Boltzmann equation in r2SCAN run on Cd3MgS4 [P-43m] finished: ratio of coherence conductivity κc to total lattice thermal conductivity κL at 300 K (BTE with the r2SCAN functional) = 1.53 %, r2SCAN Boltzmann-transport lattice thermal conductivity anisotropy (highest/lowest direction) at 300 K = 1.00, lattice thermal conductivity along the least conductive direction at 300 K (BTE, r2SCAN) = 8.84 W/m·K, mean fractional phonon linewidth at T = 300 K from r²SCAN Boltzmann transport calculations = 1.43 %, average lattice thermal conductivity at 300 K (r2SCAN) = 8.84 W/m·K
DFT-r2SCAN run on O7Si2Ti2 [C2/m] finished: density ρ = 3.61 g/cm³, decomposition energy (negative if stable) = 39 meV/atom, cohesive energy of the solid = 6.56 eV per atom
r2SCAN+rVV10 run on wulfenite (PbMoO4) [I41/a] finished: formation energy from the elements = -2.00 eV per atom; vs experiment: formation enthalpy -1053.1 kJ/mol (tetragonal, 298 K)
DFT-r2SCAN run on BaCu3Se3 [Immm], (103) face finished: E_surf = 0.28 J/m^2
AMSET (on r2SCAN's bands) run on GeS2 [I-42d] finished: photodiode electron mobility μn = 21.4 cm²/(V s), hole mobility in the photodiode = 12.0 cm²/(V s)
Boltzmann equation in r2SCAN, with Ga's mass set to 291 run on CuHg2GaS4 [I-4], temperature: 300, mass of: Ga, mass: 291.0 finished: Tr(κph)/3 at T = 300 K from the phonon Boltzmann equation at the r2SCAN level, with one atomic species assigned a different mass = 1.08 W/m·K, largest principal value of the r2SCAN BTE lattice thermal conductivity tensor at 300 K with the mass of one element artificially altered = 1.08 W/m·K, smallest principal component of the lattice thermal conductivity tensor at 300 K from the Boltzmann transport equation with r²SCAN and a modified mass for one element = 1.08 W/m·K, ratio of maximum to minimum directional lattice thermal conductivity at 300 K from the Boltzmann transport equation with r2SCAN and an altered atomic mass for one element = 1.01, direction-averaged κL at 300 K without isotope scattering (r2SCAN phonon BTE, modified atomic mass for one element) = 1.09 W/m·K, average phonon linewidth-to-frequency ratio at 300 K from the r2SCAN Boltzmann transport equation with the mass of one element modified = 3.76 %
r2SCAN, with independent particles run on Ni3Sn4U3 [I-43d], gap: HSE06 finished: film thickness required to reach an optical density of 3 at 193 nm = 47 nm, refractive index n of the film at 193 nm = 1.56, thin-film extinction coefficient (k) at λ = 193 nm = 2.29
r2SCAN+rVV10 run on Bi8Cs2Se13 [P2_1/m] finished: atomic volume = 31.1 Å³ per atom; vs experiment: volume 30.72 Å³/atom (diffraction)
DFT-r2SCAN run on HfTi2Sn [Cmcm], (001) surface finished: work function Φ = 4.15 eV
DFT-r2SCAN run on PdSiTi [Pnma] finished: hyperbolic window width ΔE = 0.00 eV, CIE 1976 a,b chroma = 2, lightness in CIE L*a*b* colour space = 78, a* = 1, CIELAB yellow-blue coordinate b* = 1, integrated solar absorptance A_sol of an optically flat surface = 43 %
strained cells' levels (r2SCAN, without spin-orbit coupling) run on Cd2S4Si [I-42m] finished: deformation potential E_def of the valence band = 0.3 eV
r2SCAN+rVV10 run on CrSF [Pmmn] finished: formation energy from the elements = -1.85 eV per atom